Calculations on V4CN3 in P3m1 (-1.5% uniaxial strain along [11-20]) with r²SCAN yield a volume of 11 Å³/atom.
Calculations on monoclinic Pt2ZrTaTe8 in P2/m, #10 with PBEsol yield a volume of 27 Å³/atom.
With r²SCAN, we obtain for trigonal NbTaC in P3m1, #156 (P3m1 ordered phase, 33% dissimilar pairs) a volume of 14 Å³/atom.
With WC, we obtain for KI in Fm-3m a volume of 44 Å³/atom. In the lab, it shows a volume of 44.09 Å³/atom (diffraction).
With rigid-ion Morse (force field), we obtain for monoclinic Zn3MgO4 in Cm, #8 a volume of 12 Å³/atom.
Calculations on hexagonal InAu2 in P63/mmc, #194 with PBEsol yield a volume of 19 Å³/atom.
With PBE+D3(BJ), we obtain for rock-salt LiCl in Fm-3m, #225 (+2% isotropic strain within the (001) plane) a volume of 16 Å³/atom. As measured, unstrained LiCl (Fm-3m) has a volume of 17.00 Å³/atom (diffraction).
Calculations on cassiterite (SnO2) with LDA+U yield a volume of 12 Å³/atom. As measured, SnO2 (P42/mnm) has a volume of 11.91 Å³/atom (diffraction).
With SevenNet-l3i5 (machine-learned potential), we obtain for BiPb2TaO6 in Pmm2 a volume of 18 Å³/atom.
With PET-OMat-S (machine-learned potential), we obtain for trigonal MoZrHf2N4 in P3m1, #156 a volume of 12 Å³/atom.
Calculations on ErPrCo2Si4 in Immm with PBE yield a volume of 17 Å³/atom.
With PET-OMat-S (machine-learned potential), we obtain for tetragonal WRuHfN3 in I4mm, #107 a volume of 11 Å³/atom.